Computed values

With DFT-r2SCAN, we obtain for Na2In4I3Cl3 (C2, #5) an energy of formation of -1.13 eV per atom.

Calculations on FrScO2 (I-42d) with AM05 yield a mean electron mass of 0.32 electron masses.

Calculations on Ag4SiGeTe6 (Cm, #8) with PET-OMat-S (machine-learned potential) yield an energy of formation of -0.09 eV per atom.

With DFT-PBEsol, we obtain for intermetallic Hf2TiV6Mn3 (Immm, #71) a longitudinal speed of sound in a polycrystal of 5.408 km/s, a transverse speed of sound in a polycrystal of 2.475 km/s and an elastic Debye temperature of 347.1 K.

With BEEF-vdW, we obtain for TaTiVCu (Ama2) a density of states within about 0.4 eV of the Fermi level of 1.121 states/eV per atom and an energy of mixing from Ti2VCu and Ta2VCu in the P42/mmc structure of -19.68 meV/atom.

With DFT-PBEsol, we obtain for cadmium mercury telluride (CdHg2Te3) (Cmc21, #36) a lowest optical phonon at the zone centre (negative if imaginary) of 19.70 cm⁻¹.

With DFT-r2SCAN, we obtain for Mg3BN3 (P63/mmc, #194) a volume of 12.3 Å³ per atom. When it is measured, the volume is 12.46 Å³/atom (diffraction).

Calculations on SiSe2 (I4/mcm) with r2SCAN+D3(BJ) yield a density of 3.423 g/cm³, a mean distance to the nearest neighbour of 2.280 Å, a lattice constant a of 7.820 Å, a lattice constant c of 5.904 Å and a shortest distance from Si to another atom of 2.280 Å. In the lab, SiSe2 (Ibam) shows a density of 3.65 g/cm³.

With DFT-r2SCAN, we obtain for potassium iridium sulfide (KIrS2) (R3m, #160) a theoretical band gap of 1.49 eV.

With vdW-DF, we obtain for LiYRhAs (F-43m) an energy of formation of -0.76 eV per atom.

Calculations on PbSnSeS (C2/m) with rSCAN (remark: doubtful: it includes the strain energy of another functional's geometry) yield an energy of formation of -0.53 eV per atom.

With DFT-HSE06, we obtain for Fr2PI4Br (I4mm, #107) a density of 4.398 g/cm³, a mean distance to the nearest neighbour of 2.982 Å, a lattice constant a of 8.693 Å, a lattice constant c of 10.64 Å, a mean distance from Br to its nearest neighbour of 2.251 Å and a mean distance from I to its nearest neighbour of 2.803 Å.

With DFT-r2SCAN, we obtain for intermetallic TaW2MoCo2 (Fmm2, #42) a theoretical band gap of 0.00 eV.

With DFT-HSE06, we obtain for Ga3InNAs3 (Pmm2, #25) an energy of formation of -0.18 eV per atom.

Calculations on B2PSb (R3m, #160) (uniaxial strain ∥ [0001]: +0.5%) with DFT-r2SCAN yield a volume of 14.9 Å³ per atom.

With MS2, we obtain for MgCd5S3Se3 (P3m1) a mean electron mass of 0.15 electron masses.

With HSE06+D3(BJ), we obtain for MgTe (R-3m) (-1% uniaxial strain along [11-20]) a theoretical band gap of 2.80 eV. In experiments on unstrained MgTe (phase not stated), the band gap is 3.49 eV.

Calculations on Cu2OSe (I-42d, #122) with PET-OMat-S (machine-learned potential) (remark: without LO-TO splitting) yield a top optical phonon of 441 cm⁻¹.

Calculations on tantalum boride (TaB2) (P63/mmc, #194) with PET-OMat-S (machine-learned potential) yield a lowest optical phonon at the zone centre (negative if imaginary) of 85.46 cm⁻¹.

Calculations on Sm2Rh6BC (Fm-3m, #225) with PET-OMat-S (machine-learned potential) yield an energy of formation of -0.61 eV per atom.

Calculations on SnGe9Si2 (P3m1, #156) with DFT-PBEsol (remark: without LO-TO splitting) yield a top optical phonon of 375 cm⁻¹.

Calculations on intermetallic GdNi4In (F-43m, #216) with DFT-PBEsol yield a density of 9.964 g/cm³, a mean distance to the nearest neighbour of 2.591 Å, a lattice constant a of 6.965 Å and a mean distance from the Gd site to its 16 nearest neighbours of 2.921 Å. When it is measured, a = 7.087 Å (295 K, powder X-ray diffraction).

Calculations on Ba4Cu2Sb3P (Cm) with DFT-HSE06 yield a theoretical band gap of 0.00 eV.

Calculations on Zr2N (I41/amd) with DFT-HSE06 yield a density of states within about 0.2 eV of the Fermi level of 0.304 states/eV per atom.